Simulation summary

Calculations on BaCaTi2O6 (P4/mmm) (P4/mmm order with 33% unlike pairs) with DFT (LDA) yield a volume of 12 Å³ per atom.
Calculations on Heusler VMn₂Al with MACE-MPA-0 (machine-learned potential) yield an energy of formation of -0.4 eV per atom.
With PBE+D3(BJ), we obtain for Sn₂SSe₃ (P3m1, no. 156) a density of 5.652 g/cm³, a mean distance to the nearest neighbour of 2.687 Å, a lattice constant a of 3.797 Å, a lattice constant c of 23.83 Å and a mean distance from the Sn site to its 6 nearest neighbours of 2.694 Å.
Calculations on Sn₇ZnO₈ (Pmm2, no. 25) (-1.5% equibiaxial strain in (001), other strain components zero) with r2SCAN+D3(BJ) yield a mean in-plane stress, positive in tension of -3.115 GPa.
With PET-OMat-S (machine-learned potential), we obtain for MoWCo4 (F-43m) a bulk modulus of 214 GPa.
With PET-OMAD-S (machine-learned potential), we obtain for Si2N2O (Cmc21) (at 8 GPa) a lowest optical phonon at the zone centre (negative if imaginary) of 214.7 cm⁻¹.
Calculations on Y₂In₃GaN₆ (Cm, no. 8) with DFT (LDA) yield a calculated smallest direct gap of 1.182 eV.
With DFT (LDA), we obtain for InAlN₂ (P3m1, no. 156) a volume of 13 Å³ per atom.
Calculations on Fe₃Ni (Pm3̄m, no. 221) (cell parameters taken from Fe₃Pd) with DFT-PBEsol yield a largest spin moment on one atom of 2.714 μB.
Calculations on L12 Fe₃Ga with DFT-PBE yield an energy of formation of -0.1 eV per atom.
Calculations on beta-Zr (Im-3m) with DFT (r2SCAN) yield a density of states within about 0.2 eV of the Fermi level of 1.777 states/eV per atom, a mean Fermi velocity of 4.098 10⁵ m/s and an energy relative to the P6/mmm structure of 133.9 meV/atom.
With DFT-PBE, we obtain for w-BN (under biaxial strain of +1.5% in the (0001) plane) (remark: without LO-TO splitting) a top optical phonon of 1093 cm⁻¹. In experiments on unstrained BN (hexagonal, AA' stacking, P63/mmc), the highest zone-centre phonon is 1366 cm⁻¹ (Raman spectroscopy).